Calculated properties

crystal  symmetry  system  method  remark  result  expt.
Tl₂Te  P-3m1, trigonal  under biaxial strain of +1.5% in the (0001) plane  DFT-PBEsol  doubtful: it relaxed to a cell whose proportions differ from the given one's by over 8%  energy relative to the unstrained cell 1.524 meV/atom; mean in-plane stress, positive in tension 0.487 GPa  -
MnGeI4  C2/m  -  r²SCAN+rVV10  -  bulk modulus 19 GPa  -
BeCdPb₂As₄  I-4, tetragonal  -  MS1  doubtful: it includes the strain energy of another functional's geometry  energy of formation -0.02 eV per atom  -
K₂TiWN₄  I-4, tetragonal  -  PBEsol+DMFT  -  largest lasting moment of a d shell in the paramagnet 0.018 μB; largest instantaneous moment of a d shell 1.354 μB  -
Al₅Ga₃P₄As₄  P1, triclinic  ε_[100] = -4.5%, uniaxial  DFT-PBEsol  -  longest distance from As to its first shell of neighbours 3.322 Å; mean transverse strain 3.702 %  -
wolframite-type InVO₄  -  (100)-plane biaxial strain: +2%, cell clamped out of plane  DFT-HSE06  -  calculated band gap 2.90 eV  -
Sc3Ag2Hg  P4/mmm  -  PET-OMat-S (machine-learned potential)  -  energy of formation -0.34 eV per atom  -
ScTiPd₆  P4/mmm, tetragonal  under biaxial strain of -1% in the (001) plane  DFT-r2SCAN  doubtful  density of states within about 0.2 eV of the Fermi level 0.473 states/eV per atom  -
Sn₃O₄  P2₁/c, monoclinic  ε_[001] = -1.5%, uniaxial  DFT-HSE06  -  calculated band gap 2.51 eV  Sn3O4 (P21/c): band gap 2.46 eV (powder, nanostructure, UV-vis diffuse reflectance)
Ga₂Sb₂Te₅Se  P1, triclinic  -  DFT-HSE06  -  energy of formation -0.25 eV per atom  -
CsInS₂  R-3m, rhombohedral  -  r²SCAN0  -  calculated band gap 3.88 eV  -
Ca₂FeRu₃Si₂P₂  Cm, monoclinic  -  DFT-r2SCAN  -  density 5.806 g/cm³; mean distance to the nearest neighbour 2.442 Å; lattice constant a 11.24 Å; lattice constant b 11.49 Å; lattice constant c 5.741 Å; β of the conventional cell 120.7 °  -